Computed values

formula  space group  system  experimental value  functional  remark  volume [Å³ per atom]
pyrite-type CdSe₂  -  -  -  MACE-MPA-0+D3(BJ) (machine-learned potential)  -  24.6
stannic fluoride  I4/mmm, no. 139  -  volume 13.01 Å³/atom (diffraction)  LDA  -  12.2
ZrNb₂Mo₃Co₇  R3m, no. 160  -  -  r²SCAN  doubtful  13.7
Pb₃Zr₂TiO₉  Pm, no. 6  -  -  r²SCAN  -  14.1
Cu₂ZnSnO₄  P4mm, no. 99  -  -  r2SCAN+D3(BJ)  -  14.1
MgAl  P2/m, no. 10  +1% [001] uniaxial strain  -  PBEsol  -  19.4
Bi4PO4I  C2/m  -  -  PBEsol  -  19.3
ordered Ta₀.₅Nb₀.₅C  P6̄m2, no. 187  -  -  PET-MAD-S 1.6 (machine-learned potential)  -  13.1
Y₂Sc₃N₅  R3̄m, no. 166  -4.5% isotropic strain within the (0001) plane  -  PBE  -  11.9
Au₂Sb  Fd3̄m, no. 227  -  -  PET-MAD-S 1.6 (machine-learned potential)  -  20.8
silver nickel oxide  P6₃/mmc, no. 194  -  AgNiO2 (R-3m): volume 11.45 Å³/atom (diffraction)  PBE  -  11.7
rhombohedral dibismuth triselenide  -  -  volume 28.38 Å³/atom (diffraction)  r2SCAN+D4  -  29.3